zeta-vanadia was studied in r²SCAN+rVV10, where its volume equals 12.2 Å³ per atom. In experiments on V2O5 (Pmmn), the volume is 12.65 Å³/atom (diffraction).

ScAgS₂ (space group Pnma, orthorhombic) was studied in r²SCANh, where its volume equals 20.0 Å³ per atom.

Ta₂AcO₆ (space group Pmma, orthorhombic) was studied in r²SCAN+rVV10, where its volume equals 14.2 Å³ per atom.

Within r²SCAN+rVV10, Cu₂SrKSb₂ (space group P-3m1, trigonal) is found to have a volume of 27.4 Å³ per atom.

HfNiNa₂O₄ (space group C2/c, monoclinic) was studied in r²SCAN+U, where its volume equals 11.3 Å³ per atom.

Within DFT (r2SCAN), ScWN3 (space group R3c) is found to have a volume of 11.6 Å³ per atom.

Within DFT (r2SCAN), AuCu3-type YIn3 (space group Pm-3m) is found to have a volume of 24.6 Å³ per atom. Experiment gives it a volume of 24.33 Å³/atom (diffraction).

Within r²SCAN+rVV10, Sr3Ag8TiNb3O13 (space group C2) is found to have a volume of 14.4 Å³ per atom.